r2SCAN meta-GGA run on Hf2GaC (space group #160), pressurized to 4 GPa finished: a = 3.239 Å, c lattice constant = 20.93 Å, calculated density = 11.50 g/cc, mean nearest-neighbour distance = 2.410 Å, shortest center-to-vertex distance in the Hf coordination polyhedron = 2.229 Å, maximum first-shell bond length around hafnium = 2.267 Å
r2SCAN meta-GGA run on ThCr2Si2-type BaRh2As2 (space group #139), uniaxially strained by +2% along [001] finished: a = 4.032 Å, c lattice constant = 13.29 Å, calculated density = 7.575 g/cc, mean nearest-neighbour distance = 2.648 Å, shortest center-to-vertex distance in the As coordination polyhedron = 2.448 Å, maximum first-shell bond length around arsenic = 2.448 Å [experiment: unstrained BaRh2As2 (tetragonal ThCr2Si2 type, I4/mmm): a = 4.056, c = 12.797 Å (293 K, single crystal X-ray diffraction)]
HSE06 hybrid DFT run on Zn3SeTe2 (space group #21), biaxially strained by -0.75% in the (001) plane finished: a = 4.234 Å, b-axis length = 7.138 Å, c lattice constant = 9.564 Å, calculated density = 6.093 g/cc, mean nearest-neighbour distance = 2.603 Å, shortest center-to-vertex distance in the Zn coordination polyhedron = 2.545 Å
r2SCAN meta-GGA run on Ti5CrMn6 (space group Immm), at 10 GPa finished: a = 4.091 Å, b-axis length = 5.783 Å, c lattice constant = 12.23 Å, calculated density = 7.124 g/cc, mean nearest-neighbour distance = 2.462 Å, shortest center-to-vertex distance in the Mn coordination polyhedron = 2.434 Å